Calculated properties

Ba2GaAl4Si3 (P-4m2, tetragonal), neutral vacancy on the Ba sublattice (V_Ba), 30-atom simulation cell; HISS; density of states within about 0.4 eV of the Fermi level 0.229 states/eV per atom
MgNi4As2(001) surface (P42/mnm, tetragonal), 3.7 Å thin film; r2SCAN; work function 4.54 eV
TiNb5C3 (R3, rhombohedral), neutral vacancy on the Ti sublattice (V_Ti), pure-element reservoirs, 36-atom supercell; PBEsol; formation energy 5.17 eV
TaIr (Pmma, orthorhombic); PET-OMAD-S (machine-learned potential); volume 15.6 Å³ per atom; vs measured: volume = 15.47 Å³/atom (diffraction)
Co4CuAl5(101) surface (P4/mmm, tetragonal), 11.1 Å thin film; HSE12s (remark: doubtful: it includes the strain energy of another functional's geometry); surface energy -0.24 J/m²
Au8CuSn2 (C2/m, monoclinic); WC (remark: doubtful: it includes the strain energy of another functional's geometry); formation energy -0.02 eV per atom
EuPtGe3(100) surface (I4mm, tetragonal), 8.9 Å thin film; r2SCAN (remark: doubtful); density of states within about 0.2 eV of the Fermi level 0.821 states/eV per atom
Co3Sn7 (Im-3m, cubic), neutral vacancy on the Co sublattice (V_Co), 40-atom simulation cell; r2SCAN; mean outward shift of the defect site's first shell of neighbours 0.018 Å; largest shift of a host atom 0.030 Å
WTiMo2S8 (Pmm2), neutral Mo interstitial, 24-atom cell, from the pure elements; HSE06+D3(BJ) (remark: doubtful: it includes the strain energy of another functional's geometry); formation energy -0.25 eV
SnGe3Si (Cm, monoclinic), Ge-site In (In_Ge) (site 1 of 6), 1 in every 18 substituted; vdW-DF3-opt2 (remark: doubtful: it includes the strain energy of another functional's geometry); substitution energy 0.54 eV
Y2AlCoIr2 (C2/m, monoclinic); PBEsol; volume 16.8 Å³ per atom
KBa2BiO5 (Immm, orthorhombic); vdW-DF2 (remark: doubtful: it includes the strain energy of another functional's geometry); formation energy -2.06 eV per atom